With an independent-particle absorption spectrum (r²SCAN+rVV10, shifted to HSE06's gap), we obtain for LiCdInSe₃ (Cm, No. 8) a calculated height of the onset of absorption above the band gap of 0.12 eV, a birefringence at 589 nm of 0.043 and a refractive index at 589 nm of 2.66. With r²SCAN+rVV10, we obtain for KZnScTe₃ (Cmcm, No. 63) a magnetic moment of 0.0 μB per atom. With r²SCAN+rVV10, we obtain for Ru₂SeS₃ (P2₁, No. 4) a density of 6.75 g/cm³, an energy above competing phases of 25 meV/atom and a cohesive energy of 4.89 eV/atom. With DFT-r2SCAN, we obtain for KSr(CO3)F (P-6m2) a bulk modulus of 50 GPa. Calculations on Zr₇Te (Fm-3m, No. 225) with DFT-r2SCAN yield a magnetic moment of 0.0 μB per atom. With DFT-HSE06, we obtain for chalcopyrite LiInSe2 (I-42d) a magnetic moment of 0.0 μB per atom. With r²SCAN+rVV10, we obtain for WRu₃ (P-6m2, No. 187) a width of the hyperbolic range of photon energy of 0.00 eV, a chroma C* of 4, a lightness L* of 85, a redness a* of 2, a yellowness b* of -4 and a least plasma energy over polarisations of 6.51 eV. Calculations on orthorhombic YMnO3 (Pnma) with DFT-HSE06 yield a calculated band gap of 2.7 eV. In experiments on YMnO3 (P63cm), the optical gap is 1.35 eV (powder, absorption edge). With DFT-r2SCAN, we obtain for Dy₂NiAs₂ (P6₃/mmc, No. 194) a density of 8.67 g/cm³, an energy above competing phases of 27 meV/atom and a states at Fermi level of 0.23 per eV per atom. With r²SCAN+U, we obtain for ZnAlCrO4 (Imma) a formation energy of -2.6 eV per atom. Calculations on MgGa₂SnN₄ (Pmn2₁, No. 31) with DD-r²SCANH with spin-orbit coupling yield an excess of the least direct gap over the band gap by DD-r2SCANH of 0.00 eV. Calculations on Ti3Sn2O10 (Cmm2) with DFT-r2SCAN yield a formation energy of -2.7 eV per atom. Calculations on the (021) face of Os₂Ge₃ (Pbcn, No. 60) with DFT-r2SCAN yield a work function of 4.6 eV. Calculations on ZrMnPt6 (Fm-3m) with DFT-r2SCAN yield a magnetisation of 0.00 T and a size of the spin polarisation at Fermi level of 0.00 %. With LAK, we obtain for Sr2SnSe2S2 (Ama2) a calculated excess of the least direct gap over the band gap in LAK of 0.00 eV. With DFT-r2SCAN, we obtain for LaIrPO (P4/nmm, No. 129) a calculated band gap of 0.0 eV. With DFT-r2SCAN, we obtain for DyIr₂Si₂ (P4/nmm, No. 129) (remark: 4f levels left out) a calculated band gap of 0.0 eV. With DFT-HSE06, we obtain for Al₅As₃S₃ (Pmm2, No. 25) a calculated band gap of 2.2 eV. With DFT-r2SCAN, we obtain for the (010) face of PrPt₈P₂ (C2/m, No. 12) a surface energy of 1.5 J/m². With DFT-r2SCAN, we obtain for Zr₂Be₂Zn (P4/mbm, No. 127) a volume of 15 Å³ per atom. Calculations on BiP₅ (P2₁/m, No. 11) with DFT-r2SCAN yield a bulk modulus of 47 GPa. Calculations on Nd₃Co₁₃B₂ (P6/mmm, No. 191) with DFT-r2SCAN yield a formation energy of -0.1 eV per atom. With PBEsol, harmonic, we obtain for Zr₂Ir (I4/mcm, No. 140) a lowest optical phonon at Γ (negative if imaginary) by PBEsol of 76 cm⁻¹, a highest phonon at Γ without the LO shift by PBEsol of 208 cm⁻¹, a lowest phonon among the waves that double the cell (negative if imaginary) by PBEsol of -36 cm⁻¹, a most imaginary phonon (negative, or 0 if there is none) by PBEsol of -36 cm⁻¹ and a top of the phonon spectrum by PBEsol of 236 cm⁻¹. With DFT-r2SCAN, we obtain for La₃Pd₆Al₂ (Im-3m, No. 229) a density of 8.13 g/cm³, an energy above competing phases of 35 meV/atom, a cohesive energy of 4.83 eV/atom and a states at Fermi level of 0.38 per eV per atom.